Calculated properties

DFT-LDA gives Pb2Se2VO8Cl (P21, monoclinic) (at 2 GPa) a CBM effective mass of 2.00 m_0.
mBJ gives In3BN4 (Cm, monoclinic) a CBM effective mass of 0.17 m_0.
DFT (PBE) gives SnGeO4 (Pmn21) (-1% biaxial strain in the (010) plane) a CBM effective mass of 0.19 m_0.
DFT (PBE) gives La3Ge2N3O4 (Immm, orthorhombic) a CBM effective mass of 0.27 m_0.
DFT (PBEsol) gives SrBaTi2O6 (P4/mmm) (-1% biaxial strain in the (001) plane) a CBM effective mass of 0.55 m_0.
WC gives ZnPb2O3 (C2/m, monoclinic) a CBM effective mass of 0.71 m_0.
vdW-DF-cx predicts that GeSiO4 (C2/m) (at 3 GPa) has a CBM effective mass of 0.38 m_0.
DFT-LDA predicts that GaInZn3O6 (R3m, rhombohedral) has a CBM effective mass of 0.20 m_0. Measurements on GaInZn3O6 (R-3m) find an electron mass of 0.2 m_e (Seebeck coefficient against carrier density).
DFT (PBE) gives rutile TiO2 (remark: doubtful) a CBM effective mass of 0.84 m_0. Measurements on TiO2 (anatase, I41/amd) find an electron mass of 1 m_e (approximate).
DFT-LDA predicts that BiSbSTe2 (R3m) (-1.2% biaxial strain in the (0001) plane) (remark: doubtful) has a CBM effective mass of 0.13 m_0.
DFT (PBEsol) predicts that Mg2CdZn3Te6 (P3m1) has a CBM effective mass of 0.10 m_0.
GLLB-SC predicts that Ca3P2 (P-3m1) has a CBM effective mass of 0.60 m_0.
DFT (PBE) gives PtTi2Ba4O10 (Cmce, orthorhombic) (+1% uniaxial strain along [010]) (remark: doubtful) a CBM effective mass of 1.50 m_0.
DFT (PBEsol) gives akimotoite (MgSiO3) (R-3, rhombohedral) (-3% biaxial strain in the (0001) plane) a CBM effective mass of 0.40 m_0.
DFT (PBE) predicts that perovskite CdCsF3 (+3% biaxial strain in the (111) plane) has a CBM effective mass of 0.41 m_0.
revPBE+D3 predicts that Si2N2O (Cmc21) (at 20 GPa) has a CBM effective mass of 0.88 m_0.